First-principles data

Q: What does MACE-MPA-0 (machine-learned potential) give for Li8IrO6 (space group P63cm) (remark: without LO-TO splitting)?
A: The top optical phonon is 699 cm-1.

Task: estimate the PET-MAD-S 1.6+D3(BJ) (machine-learned potential) result for Br4CdHg (space group P-4m2) (remark: without LO-TO splitting).
Answer: top optical phonon 191 cm-1

Q: What does rigid-ion Morse (force field) give for BaGe2O6Sr (space group P4/mmm) (remark: without LO-TO splitting)?
A: The top optical phonon is 724 cm-1.

Q: What does optB88-vdW give for AgBiCl6Cs2 double perovskite (remark: without LO-TO splitting)?
A: The top optical phonon is 269 cm-1.
When AgBiCl6Cs2 (Fm-3m) is measured, the highest zone-centre phonon is 280 cm⁻¹ (single crystal, Raman spectroscopy at 532 nm).

Task: estimate the DFT-PBEsol result for NbP (space group I41md) (remark: without LO-TO splitting).
Answer: top optical phonon 390 cm-1
Measurements on it find a highest zone-centre phonon of 389.2 cm⁻¹ (non-centrosymmetric body-centred tetragonal (NbAs type), single crystal, 300 K, polarized micro-Raman).

Q: What does MACE-MPA-0 (machine-learned potential) give for HfO6Pb2Ti (space group P4/mmm) (remark: without LO-TO splitting)?
A: The top optical phonon is 718 cm-1.

Q: What does DFT (r2SCAN) give for AlCu (space group Pm-3m) (on the lattice of NiAl) (remark: without LO-TO splitting)?
A: The top optical phonon is 316 cm-1.

Q: What does WC give for AlLiS2 (space group P3m1) (+1.5% biaxial strain in the (0001) plane) (remark: without LO-TO splitting)?
A: The top optical phonon is 555 cm-1.

Task: estimate the MACE-MPA-0 (machine-learned potential) result for KORb (space group P4/nmm) (remark: without LO-TO splitting).
Answer: top optical phonon 331 cm-1

Task: estimate the MACE-MPA-0 (machine-learned potential) result for Al2NP (space group P3m1) (remark: without LO-TO splitting).
Answer: top optical phonon 642 cm-1

Q: What does PET-OMat-S (machine-learned potential) give for PbGeSb2TeSe4 (space group Cm) (remark: without LO-TO splitting)?
A: The top optical phonon is 202 cm-1.

Task: estimate the MACE-MPA-0 (machine-learned potential) result for AlGaP2 (space group R3m) (on the lattice of GaAlAs2) (remark: without LO-TO splitting).
Answer: top optical phonon 350 cm-1

Task: estimate the DFT (LDA) result for Pb4S3Se (space group R-3m) (-2.4% uniaxial strain along [0001]) (remark: without LO-TO splitting).
Answer: top optical phonon 235 cm-1

Task: estimate the DFT-PBEsol result for wurtzite MgO (space group P63mc) (+0.8% uniaxial strain along [11-20]) (remark: without LO-TO splitting).
Answer: top optical phonon 527 cm-1
Experiment gives unstrained MgO (rocksalt, Fm-3m) a highest zone-centre phonon of 396.5 cm⁻¹ (single crystal, 295 K, infrared reflectance).

Q: What does PBEsol+D4 give for AuTe2Tl (space group I-4m2) (remark: without LO-TO splitting)?
A: The top optical phonon is 144 cm-1.

Q: What does DFT-PBE give for GeHfO8Si2 (space group I-4m2) (remark: without LO-TO splitting)?
A: The top optical phonon is 1024 cm-1.

Task: estimate the DFT-PBE result for a two-dimensional (2D) nanosheet of HfSe2 (+0.8% uniaxial strain in its plane, at right angles to a shortest lattice vector) (remark: without LO-TO splitting).
Answer: top optical phonon 220 cm-1

Task: estimate the rigid-ion Morse (force field) result for O7Si2SnZn (space group C2) (remark: without LO-TO splitting).
Answer: top optical phonon 1004 cm-1

Task: estimate the DFT-PBE result for O6Si2Sn (space group C222) (remark: without LO-TO splitting).
Answer: top optical phonon 1145 cm-1

Task: estimate the rev-vdW-DF2 result for BSb (space group P3m1) (remark: without LO-TO splitting).
Answer: top optical phonon 562 cm-1

Task: estimate the DFT-PBEsol result for As4CdMg4Pd (space group Pm) (remark: without LO-TO splitting).
Answer: top optical phonon 290 cm-1

Task: estimate the SevenNet-l3i5 (machine-learned potential) result for Ba2InNbO6 (space group P4/mmm) (remark: without LO-TO splitting).
Answer: top optical phonon 712 cm-1

Q: What does SevenNet-0 (machine-learned potential) give for HfSi4Zr (space group C2/m) (remark: without LO-TO splitting)?
A: The top optical phonon is 404 cm-1.

Task: estimate the GFN1-xTB (tight binding) result for L12 Ni3Si (+2% biaxial strain in the (001) plane, other dimensions held) (remark: without LO-TO splitting).
Answer: top optical phonon 147 cm-1